PET-MAD-S 1.6 (machine-learned potential) gives BiTeF (P6₃mc) (-1% biaxial strain in the (0001) plane) (remark: without LO-TO splitting) a highest zone-center phonon frequency of 216 cm⁻¹.
rVV10 predicts that chlorotrifluoromethane (Cmc2₁) (at 6 GPa) (remark: without LO-TO splitting) has a highest zone-center phonon frequency of 1086 cm⁻¹.
PET-MAD-S 1.6 (machine-learned potential) predicts that MoRu₅Al₄ (P4/mmm) (remark: without LO-TO splitting) has a highest zone-center phonon frequency of 369 cm⁻¹.
HSE06 hybrid DFT predicts that Ba₂Mn₂FeCoP₄ (C222) (at 9 GPa) (remark: without LO-TO splitting) has a highest zone-center phonon frequency of 479 cm⁻¹.
r2SCAN meta-GGA predicts that FeRu₃Ga₁₂ (Amm2) (+3.6% biaxial strain in the (001) plane) (remark: without LO-TO splitting) has a highest zone-center phonon frequency of 341 cm⁻¹.
DFT (PBEsol) predicts that ordered AgTe₀.₂₅S₁.₇₅ (P1) (+1.2% biaxial strain in the (001) plane) (remark: without LO-TO splitting) has a highest zone-center phonon frequency of 418 cm⁻¹.
PET-MAD-S 1.6 (machine-learned potential) gives Nb3Mo5 (Cmmm) (remark: without LO-TO splitting) a highest zone-center phonon frequency of 220 cm⁻¹.
r2SCAN meta-GGA predicts that Rb2AgTlI4 (P2/m) (remark: without LO-TO splitting) has a highest zone-center phonon frequency of 102 cm⁻¹.
r2SCAN+D3(BJ) predicts that PS (C2/c) (remark: without LO-TO splitting) has a highest zone-center phonon frequency of 471 cm⁻¹.
r2SCAN+D3(BJ) gives TiSn2S3Se3 (P3m1) (remark: without LO-TO splitting) a highest zone-center phonon frequency of 345 cm⁻¹.
r2SCAN meta-GGA predicts that L10 VIr (P4/mmm) (remark: without LO-TO splitting) has a highest zone-center phonon frequency of 246 cm⁻¹.
DFT (PBEsol) gives TaPd₂ (Immm) (-0.75% biaxial strain in the (100) plane) (remark: without LO-TO splitting) a highest zone-center phonon frequency of 215 cm⁻¹.
DFT (PBEsol) gives NiPSe (Pmn2₁) (remark: without LO-TO splitting) a highest zone-center phonon frequency of 366 cm⁻¹.
PET-OMat-S (machine-learned potential) predicts that TiNbGaAl (Pmmm) (remark: without LO-TO splitting) has a highest zone-center phonon frequency of 318 cm⁻¹.
In the lab, MoS2 (P63/mmc) at ambient pressure shows a highest zone-centre phonon of 470 cm⁻¹ (300 K, infrared reflectivity). r2SCAN+D3(BJ) gives 3R-molybdenum disulfide (at 1 GPa) (remark: without LO-TO splitting) a highest zone-center phonon frequency of 473 cm⁻¹.
PET-OMat-S (machine-learned potential) gives MnAu₄ (I4/m) (remark: without LO-TO splitting) a highest zone-center phonon frequency of 151 cm⁻¹.
DFT (PBEsol) gives Ga6P3AsSb2 (P3m1) (remark: without LO-TO splitting) a highest zone-center phonon frequency of 358 cm⁻¹.
r2SCAN meta-GGA predicts that strontium nitride hydride (P-3m1) (on the lattice of Ba2NH) (remark: without LO-TO splitting) has a highest zone-center phonon frequency of 574 cm⁻¹.
PET-OMat-S (machine-learned potential) predicts that SrIrCoSi₂ (I-4m2) (remark: without LO-TO splitting) has a highest zone-center phonon frequency of 401 cm⁻¹.
DFT (PBEsol) gives Be₃Hg₂ZnSe₆ (P3m1) (remark: without LO-TO splitting) a highest zone-center phonon frequency of 548 cm⁻¹.
DFT (PBEsol) gives AgTeF₆ (Fm-3m) (+2.4% biaxial strain in the (111) plane, other dimensions held) (remark: without LO-TO splitting) a highest zone-center phonon frequency of 437 cm⁻¹.
r2SCAN meta-GGA gives ordered Cd₀.₅Zn₀.₅Te (P-4m2) (remark: without LO-TO splitting) a highest zone-center phonon frequency of 181 cm⁻¹.
SevenNet-0 (machine-learned potential) gives ordered CaIn₀.₅Ga₀.₅P (P4mm) (at 3 GPa) (remark: without LO-TO splitting) a highest zone-center phonon frequency of 363 cm⁻¹.
DFT-LDA gives Rb₃YCl₆ (R-3) (on the lattice of Rb3YBr6) (remark: without LO-TO splitting) a highest zone-center phonon frequency of 252 cm⁻¹.
PET-OMat-S (machine-learned potential) predicts that Y2Fe2CSi2 (C2/m) (at 3 GPa) (remark: without LO-TO splitting) has a highest zone-center phonon frequency of 875 cm⁻¹.
Experimentally, unstrained BaO (Fm-3m) has a highest zone-centre phonon of 146 cm⁻¹ (infrared TO mode). vdW-DF2 predicts that NiAs-type BaO (P63/mmc) (-2% biaxial strain in the (10-10) plane) (remark: without LO-TO splitting) has a highest zone-center phonon frequency of 418 cm⁻¹.
EAM (force field) predicts that Pt₃CuAl₂ (P3m1) (remark: doubtful: it relaxed to a cell whose proportions differ from the given one's by over 8%; without LO-TO splitting) has a highest zone-center phonon frequency of 271 cm⁻¹.
r2SCAN meta-GGA gives SrCa2O3 (P-3m1) (at 6 GPa) (remark: without LO-TO splitting) a highest zone-center phonon frequency of 531 cm⁻¹.
PET-MAD-S 1.6 (machine-learned potential) predicts that Sn₇Se₅Te₂ (R-3m) (on the lattice of Pb7Se5Te2) (remark: without LO-TO splitting) has a highest zone-center phonon frequency of 142 cm⁻¹.
rVV10 predicts that ZrTeHCl (R3m) (remark: without LO-TO splitting) has a highest zone-center phonon frequency of 1092 cm⁻¹.
PET-OMAD-S (machine-learned potential) predicts that Ta₃Ru (P4/mmm) (remark: without LO-TO splitting) has a highest zone-center phonon frequency of 190 cm⁻¹.
HISS gives V₂WB₆ (R-3m) (remark: without LO-TO splitting) a highest zone-center phonon frequency of 953 cm⁻¹.